Calculations on C6N6S3 (P21) with DD-r²SCANH yield a computed band gap of 2.77 eV.
Calculations on In4Al2P3As3 (P3m1, No. 156) with HSE06 yield a computed band gap of 1.36 eV.
Calculations on BaSrNi2Rh4In8 (P2/m, No. 10) (constrained to the BaSrIr2Rh4In8 lattice) with r2SCAN yield a mean distance to the nearest neighbour of 2.810 Å and a mean distance from the Ni site to its 14 nearest neighbours of 2.921 Å.
With PET-OMat-S (machine-learned potential), we obtain for MoSi7C8 (P3m1, No. 156) an elastic constant C44 of 94.24 GPa, a Poisson's ratio (Hill average) of 0.240, a longitudinal speed of sound in a polycrystal of 10.13 km/s, a transverse speed of sound in a polycrystal of 5.927 km/s and an elastic Debye temperature of 886.3 K.
Calculations on ZrAgAl (P-62m, No. 189) with r2SCAN yield a bulk modulus of 122 GPa.
Calculations on Sr4Ru2CoNiSi4 (P1, No. 1) with HISS yield a density of states within about 0.4 eV of the Fermi level of 0.430 states/eV per atom.
Calculations on MgLa2Cu3Al4 (P-4m2, No. 115) with HSE06 yield a bulk modulus of 73 GPa.
Calculations on HfMn2Ga4 (Immm, No. 71) with SevenNet-0 (machine-learned potential) (remark: without LO-TO splitting) yield a top optical phonon of 251 cm-1.
Calculations on PbMn2Cl6 (P-31m, No. 162) (uniaxially strained by +2% along [0001]) with PET-OMat-S (machine-learned potential) yield an energy relative to the unstrained cell of 0.812 meV/atom and a uniaxial stress, positive in tension of 0.481 GPa.
With HSE06, we obtain for CaAl2As2 (R-3m, No. 166) (+1.8% [1-100]/[11-20] shear strain) a computed smallest direct gap of 1.607 eV, an energy relative to the unstrained cell of 1.193 meV/atom and a shear stress of 0.916 GPa.
With BEEF-vdW, we obtain for CsZnP (P-6m2, No. 187) an elastic constant C13 of 6.86 GPa, an elastic constant C33 of 54.46 GPa, an elastic constant C44 of 13.22 GPa, a Poisson's ratio (Hill average) of 0.217, a longitudinal speed of sound in a polycrystal of 3.778 km/s and a transverse speed of sound in a polycrystal of 2.271 km/s.
Calculations on Ba2Sc2O5 (Pbam, No. 55) (at 8 GPa) with HSE06 yield an onset of strong absorption (10 per μm) of 6.017 eV, a reflectance at 589 nm of 10.71 %, a refractive index at 589 nm of 1.973, an extinction coefficient at 589 nm of 0.000, a refractive index at 193 nm of 2.558 and an extinction coefficient at 193 nm of 0.257.
With rev-vdW-DF2, we obtain for VSb3S8 (R-3m, No. 166) an energy of formation of -0.46 eV/atom.
With WC, we obtain for C4H7I2NTe2 (Cc) (remark: doubtful: it includes the strain energy of another functional's geometry) an energy of formation of -0.06 eV/atom.
Calculations on Sc3IrCu2Al3 (P-62m, No. 189) with TPSS (remark: doubtful: it includes the strain energy of another functional's geometry) yield an energy of formation of -0.56 eV/atom.
Calculations on karrooite (MgTi2O5) (Cmcm) with GFN1-xTB (tight binding) (remark: doubtful) yield a mean electron mass of 2.26 m_e.
With TM, we obtain for Ti3MoRu3Co (P4mm, No. 99) a density of states within about 0.2 eV of the Fermi level of 0.495 states/eV per atom, a spin polarisation near the Fermi level of 5.03 % and a largest spin moment on one atom of 1.465 μB.
With r2SCAN, we obtain for MgAl2O4 (Cmcm, No. 63) (+1.2% (001) biaxial strain) a lattice constant a of 2.804 Å, a lattice constant b of 9.268 Å, a lattice constant c of 9.308 Å, a density of 3.906 g/cm³, a mean distance to the nearest neighbour of 1.907 Å and a shortest distance from Al to its first shell of neighbours of 1.835 Å. When MgAl2O4 (Cmcm) is measured, a = 2.79, b = 9.213, c = 9.397 Å (single crystal, single-crystal X-ray diffraction, on the paper's own axes). When unstrained MgAl2O4 (spinel, Fd-3m) is measured, the density is 3.55 g/cm³ (specific gravity of mineral).
Calculations on BaCu2TiS4 (I222, No. 23) with r2SCAN yield an energy of formation of -1.29 eV/atom.
Calculations on LaIr2Zn2 (I4/mmm) with MACE-MPA-0 (machine-learned potential) yield a bulk modulus of 102 GPa.
With r²SCAN-L, we obtain for rock-salt InP (Fm-3m, No. 225) (-1% (001) biaxial strain) a computed band gap of 0.00 eV. In experiments on unstrained InP (F-43m), the band gap is 1.35 eV (300 K).
Calculations on NbTe3 (Cmcm) with rVV10 yield a bulk modulus of 42 GPa.
Calculations on TbPtBi (F-43m, No. 216) (constrained to the TbPtSb lattice) with r2SCAN yield a net moment of 2.00 μB/atom.
With PBEsol+DMFT, we obtain for CoNi2Cu2 (Imm2, No. 44) a largest lasting moment of a d shell in the paramagnet of 1.243 μB, a largest instantaneous moment of a d shell of 1.714 μB and a mass enhancement of the quasiparticles of 3.003.